Simulation summary

According to r2SCAN, TiMo5 (space group Cmmm) has a cell volume per atom of 16 Å3/atom.

As measured, ZnS (16-layer polytype, P63mc) at ambient pressure has a volume of 19.78 Å³/atom (diffraction). According to PBEsol, zinc sulphide (ZnS) (space group #186) (at a pressure of 10 GPa) has a cell volume per atom of 17 Å3/atom.

According to rVV10, HfPtSSe3 (space group #156) ((0001) biaxial strain, ε = +4.5%) has a cell volume per atom of 25 Å3/atom.

At the PBEsol level, KLaSeTe (space group #160) shows a cell volume per atom of 34 Å3/atom.